Simulation summary

[MACE-MPA-0 (a learned potential that was trained on PBE), at its own relaxed structure and not DFT's] Heusler Ni2TiGa (Fm-3m): volume = 12.7 Å³/atom; vs experimental value: volume = 12.71 Å³/atom (diffraction)
[r²SCAN+D4] rhombohedral RbTi2(PO4)3 (No. 167): volume = 13.1 Å³/atom; vs experimental value: volume = 12.97 Å³/atom (295 K, diffraction)